Computed values

## SeO2Br2 (space group P4/mmm)
LAK results
density of states within about 0.2 eV of the Fermi level: 0.572 states/eV per atom

## NbPd (space group P4/nmm)
SCAN results
formation energy: -0.3 eV/atom

## Na2SeO4 (space group Cmcm), +0.75% uniaxial strain along [010]
DFT-PBEsol results
calculated band gap: 3.3 eV

## BaRh2B2 (space group I4/mmm)
MS-PBEl results
formation energy: -0.5 eV/atom

## CoCu3Al6 (space group P3m1)
LAK results
formation energy: -0.2 eV/atom

## Sn4SiGe3 (space group R3m), +0.75% uniaxial strain along [0001]
DFT-r2SCAN results
density of states within about 0.2 eV of the Fermi level: 0.102 states/eV per atom
energy relative to the unstrained cell: 0.464 meV/atom
uniaxial stress, positive in tension: 0.756 GPa

## KLiNb2S6 (space group R3)
SevenNet-0 (machine-learned potential) results
remark: without LO-TO splitting
highest zone-center phonon: 385 cm-1

## MnO (manganese monoxide) (space group R3m)
DFT-r2SCAN results
remark: not the ground state
volume: 14 Å³/atom
observed: MnO (Fm-3m): volume = 10.97 Å³/atom (diffraction)

## Ti2Pd2GeSi (space group Pmc2_1)
AM05 results
remark: doubtful: it includes the strain energy of another functional's geometry
formation energy: -0.9 eV/atom

## ordered SnS1.5Se0.5 (space group P-1)
PBEsol0 results
calculated smallest direct gap: 2.300 eV

## La2Ni3MnGe4 (space group P-4m2)
DFT-PBEsol results
lowest optical phonon at the zone centre (negative if imaginary): 76.91 cm⁻¹

## rutile magnesium fluoride (space group P4_2/mnm), -3% equibiaxial strain in (001), other strain components zero
r2SCAN+D3(BJ) results
energy relative to the unstrained cell: 18.34 meV/atom
mean in-plane stress, positive in tension: -8.985 GPa